DFT results

With DFT-r2SCAN, we obtain for SrWMnP2 (I-4m2, No. 119) a Mn-site μ_spin magnitude (incl. SOC) of 3.12 μ_B and a net spin moment μS from a spin-orbit calculation of 2.93 μB per formula unit.

Calculations on Ta2AlC (R3m, No. 160) with DFT-r2SCAN yield a partial DOS of Ta 5d states at EF per eV and Ta atom of 0.52, a partial DOS of Al 3p states at EF per eV and Al atom of 0.080 and a partial DOS of C 2p states at EF per eV and C atom of 0.069.

With r²SCAN+rVV10, we obtain for Cs3La2PaSe6 (C2/m, No. 12) a DOS at the Fermi level (SOC included) of 0.56 per eV per atom.

Calculations on Rb4V6O12(TeO6)(TeO3)2 (R-3c, No. 167) with DFT-r2SCAN yield an average volume per atom of 16.5 Å3/atom. As measured, Rb4V6O12(TeO6)(TeO3)2 (R-3c) has a volume of 16.25 Å³/atom (296 K, diffraction).

With r²SCAN+U shifted to the HSE06 gap, we obtain for K3Co2Cl2F5 (Imm2, No. 44) a zero-frequency electronic refractive index of 1.57, an electronic dielectric constant of 2.47, a refractive index n (λ = 589 nm) of 1.59, an optical anisotropy Δn in the long-wavelength limit of 0.036, a Δn at 589 nm of 0.039 and an Abbe coefficient of 60.

With DFT-r2SCAN, we obtain for Pt2GaGe (Pmmn, No. 59) a n(Ge 4s) per atom summed over filled states of 1.5, a germanium 4s band centre (filled states only, Fermi level at zero) of -9.20 eV, a n(Ge 4p) per atom summed over filled states of 2.6 and a germanium 4p band centre (filled states only, Fermi level at zero) of -4.42 eV.

With r²SCAN+U, we obtain for Ba2LaCr2TaO8 (P4/mmm, No. 123) a ∂Eg/∂p of -54.5 meV/GPa, a calculated band gap volume deformation potential of 7.14 eV, a calculated change in the smallest direct energy gap per unit volumetric strain of 7.14 eV, a logarithmic volume derivative of the magnetic moment of 0.42 and a modulus of hydrostatic compression of 131 GPa.

Calculations on Sr2AcReO6 (P-1, No. 2) with DFT-r2SCAN yield an effective mass mn* for electrons 8° away from the a axis of 0.87 m_e, an electron effective mass at 8° from [01−1] of 1.4 m_e and an electron effective mass at 2° from [1−1−1] of 8.4 m_e.

Calculations on BaSr7MnTi7O24 (R3m) with r²SCAN+U yield a hull distance of 9 meV atom⁻¹ and a ρ_calc of 5.30 g cm⁻³.

Calculations on NpV2O6 (C2/m) with r²SCAN+U yield a mean atoms-in-molecules (AIM) charge on Np of 2.67 e, a mean atoms-in-molecules (AIM) charge on V of 2.22 e and a mean atoms-in-molecules (AIM) charge on O of -1.18 e.

With DFT-r2SCAN, we obtain for PbZnF6 (R-3) a Vzz at the F nucleus of 15.5 ×10²¹ V/m² and a (Vxx − Vyy)/Vzz at the F site of 0.24.

With DFT-r2SCAN, we obtain for Y3CoGa3 (C2/m, No. 12) a formation enthalpy of -0.61 eV per atom.